Calculated properties

## AuCsTe (Pmma, no. 51)
DFT-PBEsol results
remark: without LO-TO splitting
highest zone-center phonon frequency: 201 cm⁻¹

## NbNa$_3$O$_8$ (I$\bar{4}$2m, no. 121)
WC results
remark: doubtful: it includes the strain energy of another functional's geometry
formation energy: -1.39 eV per atom

## BiBeLi (P6$_3$/mmc, no. 194)
PET-MAD-S 1.6 (machine-learned potential) results
lowest optical phonon at the zone centre (negative if imaginary): -90.75 cm⁻¹

## ordered Zr$_{0.5}$Ti$_{0.5}$O$_2$ (P$\bar{4}$m2, no. 115)
DFT-r2SCAN results
remark: doubtful: it includes the strain energy of another functional's geometry
formation energy: -3.40 eV per atom
experimental value: ZrTiO4 (Pbcn): formation enthalpy -2024.1 kJ/mol (298 K)

## Sn$_3$TiSe$_8$ (C2/m, no. 12), +1% biaxial strain in the (100) plane
PBE+D3(BJ) results
calculated band gap: 0.00 eV

## ScYSi$_2$O$_7$ (C2, no. 5), +3% biaxial strain in the (010) plane
DFT-PBE results
volume: 12.8 Å³ per atom

## ordered Hf$_{0.5}$Zr$_{0.5}$N (P4/nmm, no. 129)
DFT-r2SCAN results
density of states within about 0.2 eV of the Fermi level: 0.298 states/eV per atom

## NbTaZr$_2$Si$_4$ (P2/m, no. 10), -2% biaxial strain in the (100) plane
DFT-r2SCAN results
lattice constant a: 6.570 Å
lattice constant b: 3.636 Å
lattice constant c: 6.329 Å
density: 6.585 g/cm³
mean distance to the nearest neighbour: 2.593 Å
shortest distance from Si to its first shell of neighbours: 2.569 Å

## SnZrS$_2$Se$_2$ (P3m1, no. 156), +1% uniaxial strain along [1-100]
HSE06@PBE results
calculated band gap: 1.27 eV

## TiSi$_2$C$_3$ (P3m1, no. 156), -0.75% biaxial strain in the (0001) plane
DFT-PBEsol results
volume: 11.1 Å³ per atom

## MoHfSeTe$_3$ (P3m1, no. 156), +1% biaxial strain in the (0001) plane
DFT (LDA) results
density of states within about 0.2 eV of the Fermi level: 0.274 states/eV per atom

## NiCo$_2$Fe$_3$ (P4/mmm, no. 123), +1.8% shear strain between [100] and [001]
MACE-MPA-0 (machine-learned potential) results
energy relative to the unstrained cell: 1.569 meV/atom
shear stress: 2.383 GPa

## Co$_7$Fe (Fmmm, no. 69), -2% biaxial strain in the (010) plane
DFT-PBE results
longest distance from Fe to its first shell of neighbours: 2.510 Å
strain normal to the (010) plane: 2.451 %

## CdZnTe2 (R3m)
AM05 results
calculated smallest direct gap: 0.745 eV

## lithium iron(III) pyrophosphate (LiFeP$_2$O$_7$) (P2$_1$, no. 4)
DFT-PBE results
remark: not the ground state
largest spin moment on one atom: 4.078 μB
experimental value: ordered moment 4.6 μB (for Fe, at 1.5 K)

## SnInAg (I4mm, no. 107)
DFT-PBE results
remark: doubtful: it includes the strain energy of another functional's geometry
formation energy: 0.06 eV per atom